Within PBEsol+D3, rock-salt AlN ([001]–[110] shear strain: +3.6%) is found to have a theoretical smallest direct gap of 5.283 eV. Experimentally, AlN (F-43m) has a smallest direct gap of 5.93 eV (film, spectroscopic ellipsometry). PbAl2HfO6 (space group Imm2) was studied in PBEsol, where its mean electron effective mass equals 1.10 m_e. K2ClBr (space group R-3m) was studied in GW (G0W0 from PBE), where its theoretical band gap equals 7.20 eV. HfZr (space group P-6m2) was studied in PET-MAD-S 1.6 (machine-learned potential) (remark: without LO-TO splitting), where its highest zone-center phonon frequency equals 136 cm-1. Within HSE06, RbMnSb (space group P4/nmm) is found to have a theoretical band gap of 1.69 eV. Within PBE+D3(BJ), HgZnS2 (space group P3m1) (+0.5% biaxial strain in the (10-10) plane) is found to have a theoretical band gap of 0.55 eV. CsLuCuO₃ (space group Imm2) was studied in LDA, where its density of states within about 0.2 eV of the Fermi level equals 0.223 states/eV per atom. Within PBE+D3(BJ), WZrS4 (space group P-6m2) (+3% biaxial strain in the (0001) plane) (remark: doubtful: the k-mesh, or the interpolation on it, may be too coarse) is found to have a density of states within about 0.2 eV of the Fermi level of 0.199 states/eV per atom. Within GLLB-SC, AsB₃O₆ (space group C2) ([001] axis strained uniaxially by +1%) is found to have a mean electron effective mass of 1.39 m_e. TaNb₅N₆ (space group Pmm2) (-0.5% (100) biaxial strain) was studied in PET-OMat-S (machine-learned potential), where its volume equals 11.0 Å³/atom. Li₆CoCl₈ Suzuki phase was studied in HSEsol, where its net magnetic moment equals 0.20 μB/atom. Within LDA, Mg₃Cu₂O₅ (space group R-3m) is found to have a theoretical band gap of 0.00 eV. Within PET-OMat-S (machine-learned potential), GeTiCSn (space group P3m1) is found to have a lowest optical phonon at the zone centre (negative if imaginary) of 60.20 cm⁻¹. Within PBE, Ta₂N (space group I4₁/amd) is found to have a volume of 13.2 Å³/atom. ScGa₂AlN₄ (space group P3m1) (+2.4% (0001) biaxial strain) was studied in r2SCAN, where its mean electron effective mass equals 0.23 m_e. Within r2SCAN, In₂GaAlO₆ (space group Cm) is found to have a shortest distance from In to its first shell of neighbours of 1.990 Å and a longest distance from In to its first shell of neighbours of 2.326 Å. PbSiC₂ (space group P3m1) (-3% (0001) biaxial strain) was studied in PBE, where its volume equals 13.6 Å³/atom. cinnabar HgTe (space group P3121) (at 1 GPa) was studied in PBEsol, where its theoretical band gap equals 0.35 eV. In experiments on HgTe (F-43m) at ambient pressure, the band gap is 0.0 eV (300 K). Within MACE-MPA-0+D3(BJ) (machine-learned potential), InAlAsSb (space group Pmm2) ([001] axis strained uniaxially by +3.6%) (remark: without LO-TO splitting) is found to have a highest zone-center phonon frequency of 314 cm-1. Within PBE, antiperovskite Cr₃GaN (space group Pm-3m) (-3.6% equibiaxial strain in (001), other strain components zero) is found to have a mean distance to the nearest neighbour of 2.008 Å, a shortest distance from Ga to its first shell of neighbours of 2.605 Å and a longest distance from Ga to its first shell of neighbours of 2.654 Å. YIn₄N₅ (space group I4/m) was studied in HSE06, where its theoretical band gap equals 1.42 eV. Cu2InGaO4 (space group P-3m1) (+1.5% uniaxial strain along [0001], other dimensions held) was studied in PBEsol, where its mean distance to the nearest neighbour equals 1.918 Å, its shortest distance from O to its first shell of neighbours equals 1.854 Å and its longest distance from O to its first shell of neighbours equals 2.057 Å. MnFeGa4O8 (space group F-43m) (-3.6% uniaxial strain along [110], other dimensions held) was studied in PBEsol (remark: not the ground state; doubtful), where its density of states within about 0.4 eV of the Fermi level equals 0.205 states/eV per atom and its spin polarisation near the Fermi level equals -96.20 %. GaBP₂ (space group R3m) was studied in HSEsol, where its theoretical band gap equals 0.98 eV.